Relaxed structures from a DFT study of AlAs (F-43m) with Mg on 6.25% of the Al sites (1.4×10²¹ cm⁻³); periodic array of neutral dopants, at the undoped r2SCAN lattice

They can include metastable forms, forms that only their symmetry keeps from distorting, and reference structures, such as a clean host or a free molecule. Many lattices were held, and may come from another functional.

A doped cell (Al15MgAs16), relaxed in r2SCAN on the undoped crystal's lattice:
{"group": "I-43m", "cell": {"a": 11.357}, "sites": [["Al", "6b", 0, 0, 0.5], ["Al", "24g", 0.0017, 0.2508, 0.2508], ["As", "8c", 0.13, 0.13, 0.13], ["As", "24g", 0.1239, 0.1239, 0.6257], ["Mg", "2a", 0, 0, 0]]}
